Computed values

Calculations on Fe2RhAu (space group I4/mmm, no. 139) with r²SCAN yield a 3d orbital population per Fe atom (occupied states) of 6.6, an iron 3d band centre (filled states only, Fermi level at zero) of -3.17 eV, a 4d orbital population per Rh atom (occupied states) of 8.5, a rhodium 4d band centre (filled states only, Fermi level at zero) of -2.60 eV, a 5d orbital population per Au atom (occupied states) of 9.6 and a gold 5d band centre (filled states only, Fermi level at zero) of -5.44 eV.
With r²SCAN, we obtain for Mg2TiRh3 (space group Cmmm) a mean Mg Bader volume of 5.1 Å^3, a mean Ti Bader volume of 9.2 Å^3 and a mean Rh Bader volume of 22.8 Å^3.
Calculations on Fe2AlO4 (space group P4122, no. 91) with r²SCAN+U yield a magnetic moment of 0.14 μ_B/atom.
With r²SCAN shifted to the HSE06 gap, we obtain for GaS (space group Pnnm, no. 58) an index of refraction along a at a wavelength of 589 nm of 2.65, a refractive index for 589 nm light polarised parallel to the b-axis of 2.78 and a refractive index at 589 nm for light polarized along c of 2.62. Experiment gives GaS (P63/mmc) a refractive index of 2.715 (at 633 nm). Experiment gives GaS (beta, hexagonal layered, P63/mmc) a refractive index of 2.79 (single crystal, at 570 nm, in the basal plane, 300 K, optical transmission and reflection).